Computed values

GeSb4S7 [P-3m1] | LDA (VWN) | computed Eg 0.36 eV
La4PtSeS2 [Cmmm] | HISS+SOC | computed Eg 0.00 eV
Nb6FeRu [Pm-3] | r²SCAN | computed Eg 0.00 eV
CuGa2PS2 [I-4m2], +3% uniaxial strain along [001] | HSE06 | computed Eg 1.63 eV
MoW3S8 [Imm2], -0.5% uniaxial strain along [100] | GFN1-xTB (tight binding) | computed Eg 1.67 eV [expt.: Mo0.25W0.75S2 (alloy, P63/mmc): band gap 2.27 eV (1 layer, 300 K, scanning tunnelling spectroscopy)]
Zn2Hg3Te5 [I-4m2] | r²SCAN | computed Eg 0.24 eV
Mg2SnCdSe4 [C2/m], +0.75% biaxial strain in the (010) plane | PBEsol | computed Eg 0.15 eV
La2Pd3ZnSb4 [P-4m2] | PBEsol+DMFT | computed Eg 0.00 eV
Nb3VAu2 [Pm] | HSE06 | computed Eg 0.00 eV
Sc4TeSe5 [C2], +3.6% uniaxial strain along [100] | HSE06 | computed Eg 1.72 eV
Fe3Co2Ni7 [C2], -2% biaxial strain in the (001) plane | LDA | computed Eg 0.00 eV
Ga4Al2N3AsP2 [R3] | HSE06 | computed Eg 0.00 eV